{"formula": "Fe", "sg": "Fm-3m", "xc": "DFT-PBE", "remark": "doubtful", "V/N [Å³ per atom]": 10.2, "experimental value": "volume 11.58 Å³/atom (diffraction)"}
{"formula": "strontium titanium niobium oxide (Sr₂TiNbO₆)", "sg": "No. 123", "xc": "DFT-PBEsol", "V/N [Å³ per atom]": 12.4}
{"formula": "Cu2Sb-type MnAlGe", "sg": "No. 129", "xc": "PET-OMat-S (machine-learned potential)", "V/N [Å³ per atom]": 14.9, "experimental value": "volume 15.15 Å³/atom (diffraction)"}
{"formula": "ordered Ga₀.₇₅Al₀.₂₅N", "sg": "No. 156", "xc": "GFN1-xTB (tight binding)", "V/N [Å³ per atom]": 12.8}
{"formula": "BiSb₃Se₆", "sg": "No. 160", "xc": "DFT (LDA)", "V/N [Å³ per atom]": 26.0}
{"formula": "rocksalt YS", "xc": "DFT-PBE", "V/N [Å³ per atom]": 21.1, "experimental value": "volume 20.65 Å³/atom (diffraction)"}
{"formula": "Cd4Se3S", "sg": "Pm-3m", "xc": "RPBE", "V/N [Å³ per atom]": 23.9}
{"formula": "ordered NiAs₀.₅Sb₀.₅", "sg": "No. 187", "xc": "PBEsol+SOC", "V/N [Å³ per atom]": 15.4}
{"formula": "Mg₅MnSe₂Te₄", "sg": "No. 8", "xc": "DFT-PBE", "V/N [Å³ per atom]": 31.3}
{"formula": "ordered Al₀.₅Ga₀.₅As", "sg": "No. 8", "xc": "MACE-MPA-0 (machine-learned potential)", "V/N [Å³ per atom]": 23.5}
{"formula": "GeBiSbTe4", "sg": "I-4m2", "xc": "DFT-PBEsol", "V/N [Å³ per atom]": 31.8}
{"formula": "ordered Ge₀.₁₂₅Si₀.₈₇₅C", "sg": "No. 160", "case": "under biaxial strain of +0.8% in the (0001) plane", "xc": "DFT-PBE", "V/N [Å³ per atom]": 10.9}